Simulation summary

Formula	Space group	System	Method	Remark	Formation energy [eV/atom]	observed
orthorhombic Cs₂AsPS₆	Imm2	-	MS2	-	-0.69	-
HfFeIrGa	F-43m	-	PET-OMat-S (machine-learned potential)	-	-0.57	-
tetragonal GaSnBi	I4mm	-	r2SCAN+SOC	-	0.23	-
tetragonal Ti₂Co₂Pd	P4/mbm	-	PBEsol	-	-0.44	-
orthorhombic V₃BC	Cmcm	-	r2SCAN	-	-0.69	-
cubic Cr₁₂PdRh₃	Fm-3	-	revTPSS	doubtful: it includes the strain energy of another functional's geometry	0.15	-
trigonal Ca₃Mg₄Y₂	P-3m1	-	HSE06	doubtful: it includes the strain energy of another functional's geometry	-0.03	-
trigonal RbTlZn₂Sb₂	P-3m1	-	MACE-MPA-0 (machine-learned potential)	-	-0.21	-
hexagonal Zr₂MoB₆	P6/mmm	-	r2SCAN+SOC	doubtful: it includes the strain energy of another functional's geometry	-0.79	-
monoclinic Al₅P₂As₂Sb	Cm	-	r2SCAN	-	-0.57	-
trigonal In₅GaSe₃S₃	P3m1	-	LDA	doubtful: it includes the strain energy of another functional's geometry	-0.54	-
rhombohedral ordered Mg₀.₈Cd₀.₂Te	R3m	-	r2SCAN	-	-0.96	-
orthorhombic RhGeTe	Pbca	-	AM05+SOC	doubtful: it includes the strain energy of another functional's geometry	-0.51	-
monoclinic silicon(IV) sulfide (SiS₂)	P2₁/c	-	r2SCAN+D3(BJ)	-	-0.83	SiS2 (Ibam): formation enthalpy -250 kJ/mol (298 K, thermochemical tables)
tetragonal Cd₂SnS₄	I-4	-	PET-OMAD-S (machine-learned potential)	-	-0.51	-
monoclinic Ca₂Ag₃AuSi₂S₈	P2	-	SCAN+rVV10	doubtful: it includes the strain energy of another functional's geometry	-0.97	-
orthorhombic CsK₂CdF₅	Immm	-	PET-MAD-S 1.6 (machine-learned potential)	-	-2.83	-
hexagonal Zr₃NiCu₂Al₃	P-62m	-	HSE06	doubtful: it includes the strain energy of another functional's geometry	-0.56	-
rhombohedral Na₂ZrTeO₆	R-3	-	PBEsol	-	-2.14	-
monoclinic ordered In₀.₆₂₅Ga₀.₃₇₅S	Cm	-	SCAN+rVV10	doubtful: it includes the strain energy of another functional's geometry	-0.71	-
RuCoNi	I4mm	-	MACE-MPA-0 (machine-learned potential)	-	0.14	-
monoclinic Ag₃In₂GaSe₆	C2/m	-	SG4	-	-0.31	-
tetragonal La₂Rh₂Au	P4/mbm	-	r2SCAN	-	-0.78	-
Pb₈S₄TeSe₃	-	2D sheet	r2SCAN	-	-0.55	-
orthorhombic Hf₂ScPt₂Ag₃	Amm2	-	rev-vdW-DF2	doubtful: it includes the strain energy of another functional's geometry	-0.63	-
trigonal Y₃AsS₂	P-3m1	-	HSE06	doubtful: it includes the strain energy of another functional's geometry	-2.09	-
trigonal In₂Al₂PAs₃	P3m1	-	r2SCAN	-	-0.48	-
monoclinic Ni₂Cu₃Al₂In₃	Cm	-	r2SCAN	-	-0.19	-
AlGa3S2Se4	P1	-	PBEsol	doubtful: it relaxed to a cell whose proportions differ from the given one's by over 8%	-0.66	-
orthorhombic MgHg₄SeTe₄	Imm2	-	r2SCAN	-	-0.40	-
trigonal Mg₆RhAg₂	P-3m1	-	HSE06	doubtful: it includes the strain energy of another functional's geometry	-0.23	-
Al3BAsP3	Cm	-	RPA@r2SCAN	-	-0.56	-